Simulation summary

spinel LiTi2O4 in Fd-3m | r2SCAN meta-GGA | spin moment of Ti: 0.22 μB
TiBr2 in P-3m1 | vdW-DF-cx | spin moment of Ti: 1.20 μB
orthorhombic TiOCl in Pmmn | PBE+D3 | spin moment of Ti: 0.00 μB
perovskite YTiO3 | HSEsol | spin moment of Ti: 0.65 μB [observed: ordered moment 0.753 μB (for Ti, 2 K, neutron powder diffraction)]
L21 Pd2TiIn | PBE+D3 | spin moment of Ti: 0.00 μB
B19 TiPt in Pmma | HSE06+D3 | spin moment of Ti: 0.41 μB
Heusler Co2TiSn in Fm-3m | r2SCAN meta-GGA | spin moment of Ti: 0.24 μB
half-Heusler TiNiSb | PBE+U | spin moment of Ti: 0.00 μB